Computed values

Calculations on Mg2AlSbN4 in Pmn21 (+0.75% uniaxial strain along [001]) with r²SCAN yield a CBM effective mass of 0.25 m0.

With WC, we obtain for BaPtSi3 in I4mm, #107 (biaxial ε∥ = -4.5%, (001) plane) a cell volume per atom of 18.4 A^3/atom.

With HSE06, we obtain for Mg2AgGaSeS3 in Cm, #8 a cell volume per atom of 23.0 A^3/atom.

With optPBE-vdW, we obtain for Np2Rh2Sn in P4/mbm, #127 a cell volume per atom of 21.2 A^3/atom.

With r²SCAN, we obtain for Cs2RbIrO6 in Fm-3m, #225 a lattice parameter along the a axis of 9.190 Å, a density of 5.473 g/cm^3 and an average nearest-neighbour interatomic distance of 2.226 Å.

Calculations on Ca4N2HCl in R-3m, #166 with PET-OMAD-S (machine-learned potential) yield a cell volume per atom of 16.9 A^3/atom.

With LDA, we obtain for Bi in Im-3m a cell volume per atom of 29.3 A^3/atom. Experimentally, Bi (R-3m) has a volume of 34.99 Å³/atom (4 K, diffraction).

Calculations on Sc2MnCuSn4 in Amm2, #38 with WC yield a D(E) averaged from about 0.2 eV below to about 0.2 eV above EF of 0.548 states/eV per atom, a spin polarization ratio near the Fermi energy of 3.37 % and a maximum spin magnetic moment on a single atom of 2.276 Bohr magnetons.

Calculations on Cd7HgSeTe7 in R3m with r²SCAN yield a computed bandgap of 0.56 eV.

With SCAN+rVV10, we obtain for Ni2Cu3 in Immm, #71 (+2% biaxial strain parallel to (100), zero out-of-plane strain) (remark: doubtful) a spin polarization ratio near the Fermi energy of -58.64 %.

With r²SCAN, we obtain for C14 Mo2Co3Si (with the lattice vectors of Mn2Co3Si) a computed bandgap of 0.00 eV.

With r²SCAN, we obtain for scheelite-type calcium molybdenum oxide a CBM effective mass of 2.73 m0.